Task: estimate the DFT-PBEsol result for ordered InSe₀.₇₅S₀.₂₅ [#6] (remark: doubtful).
Answer: static k value 23

Task: estimate the DFT-PBEsol result for scandium tantalum niobium oxide (Sc₂TaNbO₈) [#3].
Answer: volume per atom 12 Å3/atom

Q: What does PET-OMat-S+D3(BJ) (machine-learned potential) give for the (11-20) surface of CdZnS2 [P3m1] (5.9 Å film)?
A: The surface energy σ is 0.5 J m⁻².

Q: What does DFT-PBE give for the Co_Ni defect in cubic Laves phase HfNi₂ (1 in 16)?
A: The lattice parameter along the a axis is 6.916 Å, the average distance from the dopant site to its 6 nearest neighbors is 2.447 Å and the ΔV_atom/V_atom is -0.221 %.

Task: estimate the PBE+D3(BJ) result for the Br_Se defect (site 4 of 4) in Pt₃S₂Se₄ [#156] (25% Br).
Answer: average DOS within approximately ±0.4 eV of the Fermi level 0.437 states/eV per atom

Q: What does DFT-PBEsol give for hafnium niobium nitride (Hf₅NbN₆) [#12]?
A: The average DOS within approximately ±0.4 eV of the Fermi level is 0.315 states/eV per atom.

Q: What does PET-MAD-S 1.6 (machine-learned potential) give for ordered PbS₀.₈Se₀.₂ [#166] (remark: without LO-TO splitting)?
A: The highest-frequency Γ mode without LO–TO splitting is 250 cm^-1.

Q: What does DFT-PBEsol give for the (001) surface plane of barium silicide (BaSi) [#63] (4.1 Å film)?
A: The average DOS within approximately ±0.2 eV of the Fermi level is 1.135 states/eV per atom.

Task: estimate the GFN1-xTB (tight binding) result for a neutral O vacancy in TiO2-II [Pbcn] (24-atom cell).
Answer: calculated maximum bandgap in the neighbourhood of the Fermi energy 1.296 eV and calculated electronic gap between occupied and empty levels 0.466 eV
When TiO2 (Pbcn) is measured, the optical gap is 3.18 eV (nanostructure, roughly, taken as an indirect gap, at an unstated temperature, by EELS and diffuse reflectance, on a nanocrystalline powder).

Q: What does DFT-r2SCAN give for intermetallic Fe₂PtNi₉ [#123]?
A: The average DOS within approximately ±0.4 eV of the Fermi level is 0.862 states/eV per atom, the spin polarization P close to the Fermi level is -60.40 % and the maximum local spin moment is 3.161 Bohr magnetons.

Task: estimate the DFT-PBE result for intermetallic W₃Ni [#221].
Answer: average DOS within approximately ±0.2 eV of the Fermi level 0.799 states/eV per atom and Fermi-surface average of v_F 4.866 10⁵ m/s

Task: estimate the DFT-r2SCAN result for the (112̄0) surface plane of calcium phosphide (Ca₂P) [#166] (18.7 Å film) (remark: doubtful: it includes the strain energy of another functional's geometry).
Answer: surface energy σ 0.7 J m⁻²

Task: estimate the DFT-r2SCAN result for the (0001) surface plane of intermetallic MoPb₂ [#180] (7.6 Å film).
Answer: work function Φ 3.8 eV

Task: estimate the PBE+D3 result for a 2D sheet of Hg₂GeO₄ [#70] (2 layers).
Answer: ionization potential 6.7 eV

Q: What does r2SCAN+D3(BJ) give for a 2D sheet of ordered W₀.₅Mo₀.₅S₂ [#59] (1 layer)?
A: The ionization potential is 6.0 eV.

Task: estimate the DFT-PBEsol result for the O_N defect (site 1 of 2) in tetragonal Nb₄N₃ (16.7% O).
Answer: lattice parameter along the a axis 4.366 Å, lattice parameter c 8.573 Å, average distance from the dopant site to its 6 nearest neighbors 2.228 Å and ΔV_atom/V_atom 0.264 %

Task: estimate the DFT-PBEsol result for the (110) surface plane of intermetallic CoPt₂Ni [#47] (6.4 Å film).
Answer: mean nearest-neighbour (NN) spacing 2.570 Å, slab thickness d between the centres of the outermost atoms 4.263 Å and shortest interatomic distance 2.558 Å

Q: What does PET-OMat-S (machine-learned potential) give for C15 ZrV2 [Fd-3m]?
A: The formation energy per atom is 0.0 eV per atom.

Q: What does DFT-PBEsol give for the Ag_Au defect in intermetallic Mg₅Au [#155] (1 in 4) (remark: doubtful)?
A: The average DOS within approximately ±0.4 eV of the Fermi level is 0.342 states/eV per atom.

Task: estimate the DFT-PBE result for the (110) surface plane of rocksalt MgSe (5.8 Å film) (remark: doubtful: the gap is so narrow that the bands may be crossed or inverted).
Answer: calculated energy band gap 0.1 eV
Measurements on bulk MgSe (zinc blende, F-43m) find a band gap of 4.05 eV (300 K).

Task: estimate the DFT-PBE result for Y2BiSbO7 [Imma].
Answer: formation energy per atom -2.4 eV per atom

Task: estimate the DFT-PBE result for the (101̄0) surface plane of ordered Ga₀.₅Al₀.₅ [#166] (8.4 Å film).
Answer: work function Φ 4.0 eV

Task: estimate the PET-OMAD-S+D3(BJ) (machine-learned potential) result for ordered Sb₂Se₀.₅S₂.₅ [#8].
Answer: formation energy per atom -0.3 eV per atom

Task: estimate the SevenNet-0 (machine-learned potential) result for LaScSi [I4/mmm].
Answer: formation energy per atom -0.6 eV per atom